Simulation summary

Cu2In [Cmcm] | r2SCAN+D3(BJ)-ATM | volume: 15 Å³ per atom
Na4GaI5 [C2/m] | rev-vdW-DF2 | volume: 34 Å³ per atom
AuCu6Ge [P-6m2] | MACE-MPA-0 (machine-learned potential) | volume: 13 Å³ per atom
CaCrOTe [Pmn21] | HISS (remark: doubtful: it relaxed to a cell whose proportions differ from the given one's by over 8%) | volume: 22 Å³ per atom
MnRh [Pmma] | optB88-vdW | density of states within about 0.4 eV of the Fermi level: 1.043 states/eV per atom | largest spin moment on one atom: 2.360 μB [measured: MnRh (tetragonal CuAu (L1_0) type, P4/mmm): ordered moment 2.3 μB (for Mn, 77 K, neutron diffraction)]
CsI2 [C2/m], biaxial ε∥ = -1%, (100) plane | DD-r2SCANH | calculated band gap: 3.2 eV
h-BN-type MgO, biaxial ε∥ = -1.5%, (11-20) plane | r²SCAN | lattice constant a: 3.455 Å | lattice constant c: 4.112 Å | density: 3.100 g/cm³ | mean distance to the nearest neighbour: 2.009 Å | shortest distance from O to its first shell of neighbours: 2.009 Å | longest distance from O to its first shell of neighbours: 2.056 Å [measured: unstrained MgO (magnesia, Fm-3m): density 3.58 g/cm³]
LuTaSe4 [C2/c] | HSE | formation energy: -1.2 eV per atom
Lu4N2O3 [C2/m] | MACE-MPA-0 (machine-learned potential) | volume: 14 Å³ per atom
In2Al2As3Sb [R3m] | HISS | mean electron effective mass: 0.09 electron masses
Cs4Cu3Ag [Pmm2] | PET-OMat-S (machine-learned potential) (remark: without LO-TO splitting) | highest zone-center phonon frequency: 182 cm⁻¹
MgNiTh2N4 [Pmm2] | HSE | bulk modulus: 116 GPa
AlB3N3P [R3m] | r²SCAN | formation energy: -0.7 eV per atom
CdHfN2 [R-3m] | HSE12 | calculated band gap: 3.3 eV
ordered MgSe0.5S0.5 [P4/mmm], SL with (m, n) = (3, 3) | PET-OMat-S (machine-learned potential) | volume: 19 Å³ per atom
MgC2 [P42/mnm], +1.6% biaxial strain in the (110) plane, other dimensions held | MACE-MPA-0 (machine-learned potential) | energy relative to the unstrained cell: 4.444 meV/atom | mean in-plane stress, positive in tension: 3.249 GPa
Ti2MoSi [P42/mmc] | r²SCAN (remark: doubtful) | resistivity from phonons at 300 K (in the basal plane): 99.89 μΩ cm | resistivity from phonons at 300 K (along c): 92.17 μΩ cm | electron-phonon coupling constant λ: 1.030 | electrons' mean free path at 300 K: 1.249 nm
InAl2NP2 [I-4m2], uniaxially strained by -4.5% along [001] | WC | volume: 17 Å³ per atom
MgLi2SnTe4 [I-4] | SevenNet-l3i5 (machine-learned potential) | lowest optical phonon at the zone centre (negative if imaginary): 36.93 cm⁻¹
ilmenite-type MgGeO3, +1% [0001] uniaxial strain, lateral dimensions fixed | ωB97X | calculated smallest direct gap: 11.11 eV [measured: unstrained MgGeO3 (Pbca): optical gap 5.68 eV (polycrystal, 295 K, diffuse reflectance)]
Ti2CuB2 [Cmmm] | PET-OMAD-S (machine-learned potential) | volume: 11 Å³ per atom
SrCuO2 [Cmcm], under an applied pressure of 5 GPa | HSE | lowest optical phonon at the zone centre (negative if imaginary): 79.09 cm⁻¹
AlTe [Fm-3m] | rev-vdW-DF2 | density of states within about 0.2 eV of the Fermi level: 0.446 states/eV per atom | mean Fermi velocity: 9.819 10⁵ m/s | energy relative to the R3m structure: 131.8 meV/atom
Heusler ScCu2In, biaxial ε∥ = +1%, (001) plane | HSE | volume: 17 Å³ per atom [measured: unstrained ScCu2In (Fm-3m): volume 16.09 Å³/atom (diffraction)]
Ga3SbTe2 [P-3m1] | PET-OMat-S (machine-learned potential) | elastic constant C44: 17.15 GPa | Poisson's ratio (Hill average): 0.365 | longitudinal speed of sound in a polycrystal: 3.277 km/s | transverse speed of sound in a polycrystal: 1.510 km/s | elastic Debye temperature: 172.5 K
TiNi4 [I4/m] | MACE-MPA-0 (machine-learned potential) | formation energy: -0.3 eV per atom
BaCuF4 [P4/mbm] | SevenNet-l3i5 (machine-learned potential) | bulk modulus: 55 GPa
NbCu3 [P4/nmm] | PET-OMat-S (machine-learned potential) | volume: 14 Å³ per atom
Al2Si [P4/nmm] | r²SCAN | density of states within about 0.2 eV of the Fermi level: 0.391 states/eV per atom
Ag2MnPbTe4 [I-42m] | r²SCAN | lattice constant a: 6.430 Å | lattice constant c: 13.03 Å | density: 6.094 g/cm³ | mean distance to the nearest neighbour: 2.746 Å
BaZn2Al3 [P6/mmm] | GGA-PBEsol | volume: 20 Å³ per atom
Ti4IrAg [P4/mmm] | r²SCAN | volume: 16 Å³ per atom